{"formula": "vacancy-ordered double perovskite Cs2SnCl6", "sg": "Fm-3m", "expt.": "volume = 30.77 Å³/atom (diffraction)", "xc": "DFT-PBEsol", "atomic volume [Å^3/atom]": 30.8}
{"formula": "cadmium zinc telluride CdZnTe2", "sg": "P3m1", "xc": "PET-OMAD-S (machine-learned potential)", "atomic volume [Å^3/atom]": 31.1}
{"formula": "holmium nitride (HoN)", "sg": "Fm-3m", "expt.": "volume = 14.44 Å³/atom (diffraction)", "xc": "DFT-PBEsol", "remark": "not the ground state", "atomic volume [Å^3/atom]": 13.9}
{"formula": "Mg4I7Br", "sg": "P3m1", "xc": "PBE+D3(BJ)", "atomic volume [Å^3/atom]": 32.7}
{"formula": "arsenic(III) sulfide (As2S3)", "sg": "C2/m", "expt.": "As2S3 (P21/c): volume = 23.14 Å³/atom (diffraction)", "xc": "PET-MAD-S 1.6+D3(BJ) (machine-learned potential)", "remark": "doubtful: it relaxed to a cell whose proportions differ from the given one's by over 8%", "atomic volume [Å^3/atom]": 22.4}
{"formula": "MgCdS2", "sg": "P3m1", "xc": "DFT-PBE", "atomic volume [Å^3/atom]": 24.6}
{"formula": "magnesium zinc oxide MgZn3O4", "sg": "Pm", "xc": "DFT-PBE", "atomic volume [Å^3/atom]": 12.3}
{"formula": "Y2TaSbO8", "sg": "P2", "xc": "PW91", "atomic volume [Å^3/atom]": 12.7}
{"formula": "intermetallic LiMg2Ga", "sg": "Fm-3m", "expt.": "volume = 17.72 Å³/atom (diffraction)", "xc": "PET-MAD-S 1.6 (machine-learned potential)", "atomic volume [Å^3/atom]": 18.0}
{"formula": "SnO", "sg": "Pmn21", "expt.": "SnO (P4/nmm): volume = 17.48 Å³/atom (diffraction)", "xc": "DFT (LDA)", "remark": "doubtful: it relaxed to a cell whose proportions differ from the given one's by over 8%", "atomic volume [Å^3/atom]": 17.0}
{"formula": "1T-tin diselenide", "sg": "P-3m1", "expt.": "volume = 25.64 Å³/atom (diffraction)", "xc": "r²SCAN+D3(BJ)", "atomic volume [Å^3/atom]": 26.3}
{"formula": "SnGeO4", "sg": "I-4m2", "xc": "DFT (r2SCAN)", "atomic volume [Å^3/atom]": 12.0}
{"formula": "intermetallic MnCoAlIn", "sg": "Imma", "xc": "PET-OMat-S (machine-learned potential)", "atomic volume [Å^3/atom]": 14.4}
{"formula": "ZrGa2-type TiAl2", "expt.": "volume = 16.09 Å³/atom (diffraction)", "xc": "EAM (force field)", "atomic volume [Å^3/atom]": 17.1}
{"formula": "HfSi2N4", "sg": "R3m", "xc": "SevenNet-l3i5 (machine-learned potential)", "atomic volume [Å^3/atom]": 10.1}
{"formula": "intermetallic MgAl7", "sg": "R-3m", "xc": "MEAM (force field)", "atomic volume [Å^3/atom]": 17.3}
{"formula": "scandium indium oxide ScInO3", "sg": "R-3", "xc": "r²SCAN+rVV10", "atomic volume [Å^3/atom]": 12.1}
{"formula": "3R-molybdenum disulphide", "sg": "R3m", "expt.": "volume = 17.68 Å³/atom (diffraction)", "xc": "r²SCAN+D3(BJ)", "atomic volume [Å^3/atom]": 17.8}
{"formula": "gallium aluminum indium oxide Ga2AlInO6", "sg": "R3", "xc": "DFT-PBEsol", "atomic volume [Å^3/atom]": 10.2}
{"formula": "yttrium gallium indium nitride Y2GaInN4", "sg": "R-3m", "xc": "PET-OMat-S (machine-learned potential)", "atomic volume [Å^3/atom]": 13.0}
{"formula": "intermetallic MoPt2", "sg": "Immm", "expt.": "volume = 14.77 Å³/atom (diffraction)", "xc": "MEAM (force field)", "atomic volume [Å^3/atom]": 14.9}
{"formula": "Sn2S3Se", "sg": "Pm", "xc": "MACE-MPA-0+D3(BJ) (machine-learned potential)", "atomic volume [Å^3/atom]": 23.0}
{"formula": "Tl2BrCl", "sg": "P4/mmm", "xc": "PW91", "atomic volume [Å^3/atom]": 35.6}
{"formula": "B2CTe", "sg": "P3m1", "xc": "rev-vdW-DF2", "atomic volume [Å^3/atom]": 12.7}
{"formula": "Al2AsSb", "sg": "P3m1", "xc": "DFT-PBEsol", "atomic volume [Å^3/atom]": 26.0}
{"formula": "Bi2S2BrCl", "sg": "Pmn21", "xc": "PET-MAD-S 1.6+D3(BJ) (machine-learned potential)", "atomic volume [Å^3/atom]": 26.6}
{"formula": "zinc zirconate (ZnZrO3)", "sg": "R3c", "xc": "MACE-MPA-0+D3(BJ) (machine-learned potential)", "atomic volume [Å^3/atom]": 12.0}
{"formula": "rock-salt tin monosulfide", "sg": "Fm-3m", "expt.": "volume = 24.39 Å³/atom (diffraction)", "xc": "SevenNet-l3i5 (machine-learned potential)", "atomic volume [Å^3/atom]": 25.0}
{"formula": "Ge3Si5", "sg": "Amm2", "xc": "GFN1-xTB (tight binding)", "atomic volume [Å^3/atom]": 22.8}
{"formula": "Nb2Cr2CN", "sg": "P21/m", "xc": "DFT-PBEsol", "atomic volume [Å^3/atom]": 11.1}
{"formula": "Mg4Cr4P4BrCl3", "sg": "Imm2", "xc": "DFT-PBEsol", "atomic volume [Å^3/atom]": 22.7}
{"formula": "AlGaSb2", "sg": "P-4m2", "xc": "DFT-PBE", "atomic volume [Å^3/atom]": 30.1}